Computed values

Within HSE06@PBE, rhombohedral AsLiO3 in R-3c is found to have a calculated minimum direct energy gap of 4.253 eV.
Zr6BSn2 in P-62m was studied in WC+SOC (remark: doubtful), where its DOS near E_F (about ±0.2 eV) equals 0.676 states/eV per atom.
Within GGA-PBEsol, monoclinic Mg2SeTe3Zn2 in Pm ((001) plane strained biaxially by +3%) is found to have an a of 7.692 Å, a b-axis lattice constant of 4.456 Å, a c-axis lattice parameter of 7.469 Å, a density ρ of 4.425 g cm⁻³, an average nearest-neighbor distance of 2.635 Å and a shortest Se nearest-neighbour distance of 2.567 Å.
Within r²SCAN, Ge-I is found to have a density ρ of 5.274 g cm⁻³, an average nearest-neighbor distance of 2.458 Å, an a of 5.677 Å and a ⟨d⟩ from the Ge site to its 4 NNs of 2.458 Å. As measured, Ge (Fd-3m) has a density of 5.32 g/cm³ (diamond, 298 K) and a = 5.658 Å (diamond, table headed low temperature).
tetragonal iron manganese aluminum oxide Fe2MnAlO6 in P4/mmm (P = 8 GPa) was studied in PET-OMat-S (machine-learned potential), where its V/N equals 9.8 Å^3/atom.
La5Pb3 in P63/mcm was studied in r²SCAN, where its V/N equals 35.5 Å^3/atom.
Within MACE-MPA-0 (machine-learned potential), tetragonal CoGeRuSi in P4mm ((110) plane strained biaxially by -2%) is found to have a V/N of 12.8 Å^3/atom.
ferroelectric LiNbO3 ((0001) biaxial strain, ε_∥ = +1.5%, ε_⊥ = 0) was studied in RPBE (remark: doubtful), where its electron effective mass m* equals 1.24 mₑ.
Within PET-OMat-S (machine-learned potential), orthorhombic iron cobalt telluride FeCoTe2 in Imm2 ((001) plane strained biaxially by +1.2%) is found to have a total energy per atom referenced to zero strain of 1.875 meV per atom and a mean biaxial stress (tension positive) of 1.379 GPa.
Fe6B2Sn5 in Amm2 was studied in GGA-PBE, where its E_form equals 0.00 eV per atom.
monoclinic zirconium titanium niobium nitride ZrTiNb4N6 in C2 (P = 6 GPa) was studied in r²SCAN, where its DOS near E_F (about ±0.4 eV) equals 0.352 states/eV per atom.
Within LDA, fcc Ni is found to have a C12 of 207.0 GPa, a C44 of 154.4 GPa, a highest spin magnetic moment among all atomic sites of 0.559 μ_B, a Poisson's ratio ν_H in the Hill approximation of 0.308, an aggregate compressional wave velocity V_P of 6.422 km s⁻¹ and a transverse elastic wave velocity in the polycrystal of 3.381 km s⁻¹. As measured, it has a C12 of 154.9 GPa (single crystal, 300 K), a C44 of 118.5 GPa (single crystal, 298 K, demagnetised), an ordered moment of 0.6 μB (for Ni, reduced to saturation at 0 K), a Poisson's ratio of 0.31 (fcc), a longitudinal speed of sound of 6040 m/s (298 K) and a transverse speed of sound of 3.13 km/s.
Within LDA, monoclinic ordered Hf0.5Ti0.5O2 in C2 ((001) plane strained biaxially by -1%) is found to have a calculated band gap of 2.36 eV. When Hf0.5Ti0.5O2 (orthorhombic, Pbcn) is measured, the optical gap is 3.42 eV (film, annealed, indirect allowed transition, XPS Hf:Ti 0.38:0.62, optical absorption).
Within r2SCAN+rVV10, trigonal ordered CdSe0.5Te0.5 in P3m1 is found to have a calculated minimum direct energy gap of 0.660 eV.
Within r2SCAN+rVV10, cubic calcium tin lead oxide Ca2SnPbO6 in Fm-3m is found to have an electron effective mass m* of 0.16 mₑ.
NaCl-type LaTe was studied in GGA-PBE, where its DOS near E_F (about ±0.2 eV) equals 0.729 states/eV per atom, its average v_F equals 6.128 10⁵ m/s, its Hill shear modulus equals 22.09 GPa, its VRH-averaged elastic modulus E equals 58.44 GPa, its C11 equals 139.7 GPa and its C12 equals 12.71 GPa.
Within revTPSS, CdTe in P63/mmc (remark: doubtful) is found to have a DOS near E_F (about ±0.2 eV) of 0.181 states/eV per atom.
tetragonal strontium titanium zirconium oxide Sr2TiZrO6 in P4/mmm was studied in GGA-PBE, where its calculated minimum direct energy gap equals 2.448 eV.
Within PBE+D3, monoclinic GeS2SnTe2 in Pm (P = 6 GPa) is found to have a DOS near E_F (about ±0.2 eV) of 0.418 states/eV per atom.
monoclinic C5GeSi5Sn in Pm ((001) plane strained biaxially by +1%) was studied in GGA-PBEsol, where its a equals 5.805 Å, its b-axis lattice constant equals 3.173 Å, its c-axis lattice parameter equals 8.213 Å, its density ρ equals 4.303 g cm⁻³, its average nearest-neighbor distance equals 1.961 Å and its shortest Ge nearest-neighbour distance equals 2.216 Å.
Within LDA, klockmannite CuSe in P63/mmc (-1.2% biaxial strain in the (0001) plane) is found to have an out-of-plane strain normal to (0001) of 0.555 %.
Within rev-vdW-DF2, orthorhombic ordered SnS0.5Se0.5 in Pmn21 (-0.5% [001] uniaxial strain) (remark: doubtful) is found to have an electron effective mass m* of 0.23 mₑ.
Within optB88-vdW, hexagonal zirconium molybdenum nitride ZrMoN2 in P-6m2 is found to have an E_form of -1.09 eV per atom.
Within PET-OMAD-S (machine-learned potential), CuPt-ordered InGaP2 in R3m is found to have a frequency of the lowest Γ-point optical mode (negative values denote imaginary frequencies) of 56.63 cm-1.